Experiment gives Ba2BiNbO6 (double perovskite, R-3) a smallest direct gap of 3.24 eV (film, UV-vis transmission and reflection). When monoclinic Ba2BiNbO6 (space group C2/m) is calculated with revM06, the theoretical direct gap Eg,dir is 5.007 eV.
We ran SevenNet-l3i5 (machine-learned potential) on monoclinic Ca4ZnCuO6 (space group C2/m) (remark: without LO-TO splitting) and found that its highest-frequency Γ mode without LO–TO splitting is 635 1/cm.
We ran HSE12s on rhombohedral Cd5ZnSSe5 (space group R3) ((0001) plane strained biaxially by +1%, remaining dimensions unchanged) and found that its frequency of the lowest Γ-point optical mode (negative values denote imaginary frequencies) is 42.09 1/cm.
We ran r2SCAN+D3(BJ) on rhombohedral HfSe2 (hafnium diselenide) (space group R-3m) (biaxial ε∥ = -1.5%, (0001) plane) and found that its strain energy is 5.604 meV/atom and its average in-plane normal stress (+ tensile, − compressive) is -2.317 GPa.